Calculated properties

Within PET-OMAD-S+D3(BJ) (machine-learned potential), tetragonal lanthanum orthovanadate (+2% [001] uniaxial strain) is found to have an energy relative to the unstrained cell of 3.775 meV/atom and a uniaxial stress, positive in tension of 3.956 GPa.

PtIn4 (Pm-3m, No. 221) was studied in LAK (remark: doubtful: it includes the strain energy of another functional's geometry), where its energy of formation equals -0.20 eV per atom.

Within DFT-r2SCAN, Y2In (P6_3/mmc, No. 194) is found to have a volume of 28.4 Å³ per atom. Experiment gives it a volume of 28.26 Å³/atom (diffraction).

Within rSCAN, BaInSb (P3m1) is found to have a mean electron mass of 0.32 electron masses.

Within MACE-MPA-0 (machine-learned potential), Cs2Ag2HfSeS3 (P1, No. 1) is found to have an energy of formation of -1.05 eV per atom.

Within rVV10, PtTa2S4Se2 (C2/m, No. 12) (remark: without LO-TO splitting) is found to have a top optical phonon of 353 cm⁻¹.

B2 LiHg was studied in DFT-r2SCAN, where its volume equals 18.3 Å³ per atom. As measured, it has a volume of 17.76 Å³/atom (diffraction).

Within DFT-r2SCAN, Cd2GaAl (C2/m, No. 12) is found to have a volume of 19.7 Å³ per atom.

YRuCu (Imma, No. 74) ((001) in-plane biaxial strain of +2%) was studied in DFT-PBEsol, where its volume equals 16.8 Å³ per atom.

Within BEEF-vdW, GeSi6C (R3m, No. 160) (under uniaxial strain of +2.4% in the [1-100] direction, other dimensions fixed) is found to have a density of states within about 0.2 eV of the Fermi level of 0.043 states/eV per atom, an energy relative to the unstrained cell of 5.580 meV/atom and a uniaxial stress, positive in tension of 4.010 GPa.

Within vdW-DF2, Ca3SbBrCl2 (P4/mmm, No. 123) is found to have a volume of 32.6 Å³ per atom.

HfZn5 (Cmmm, No. 65) was studied in r2SCAN+SOC, where its volume equals 15.3 Å³ per atom.

SiGe (Amm2, No. 38) (+1.5% [100]/[001] shear strain) was studied in GFN1-xTB (tight binding), where its lowest optical phonon at the zone centre (negative if imaginary) equals 60.15 cm⁻¹.

MgCuO2 (Cmme, No. 67) (+1.5% [010] uniaxial strain) was studied in SevenNet-0 (machine-learned potential) (remark: without LO-TO splitting), where its top optical phonon equals 482 cm⁻¹.

Within DFT-PBEsol, MoNi (P4/nmm, No. 129) (cell parameters taken from TaNi) is found to have a computed band gap of 0.00 eV.

Within PET-OMAD-S (machine-learned potential), Ca2SnPtO6 (C2/m, No. 12) is found to have a shear modulus (Hill average) of 70.12 GPa, a Young's modulus (Hill average) of 181.0 GPa, a highest zone-centre vibration of the computed cell of 667.8 cm⁻¹, an energy of mixing from CaPtO3 and CaSnO3 in the Cmcm structure of 15.32 meV/atom, a Poisson's ratio (Hill average) of 0.291 and a longitudinal speed of sound in a polycrystal of 5.855 km/s.

LaPtO4 (P-1) (on the lattice of LaNiO4) was studied in DFT-r2SCAN (remark: doubtful: the cells may be in different spin or electronic states, so their differences needn't come from the stated change; without LO-TO splitting), where its top optical phonon equals 773 cm⁻¹.

Rb2MgCl2Br2 (I4/mmm, No. 139) was studied in MACE-MPA-0 (machine-learned potential), where its bulk modulus equals 18 GPa.

Within LAK, Cr8Al3B (P422) is found to have a density of states within about 0.4 eV of the Fermi level of 0.821 states/eV per atom.

Within r2SCAN+rVV10, Rh2Ni4In2BC (I4/mmm, No. 139) is found to have a density of states within about 0.2 eV of the Fermi level of 0.656 states/eV per atom.

Within PET-OMAD-S (machine-learned potential), LuAlB2O6 (R-3, No. 148) is found to have a volume of 9.6 Å³ per atom.

Within DFT-PBEsol, SrPAs (Cmcm, No. 63) (remark: doubtful) is found to have a density of states within about 0.2 eV of the Fermi level of 0.294 states/eV per atom.

Within DFT-PBEsol, Ba2Ag2Bi2Se5S (Pm, No. 6) is found to have a transverse speed of sound in a polycrystal of 1.808 km/s and an elastic Debye temperature of 198.3 K.

Within MACE-MPA-0 (machine-learned potential), WNi8 (I4/mmm) is found to have a shear modulus (Hill average) of 94.94 GPa, a Young's modulus (Hill average) of 247.7 GPa, an elastic constant C11 of 354.7 GPa, an elastic constant C12 of 94.51 GPa, an elastic constant C13 of 174.0 GPa and an elastic constant C33 of 308.1 GPa.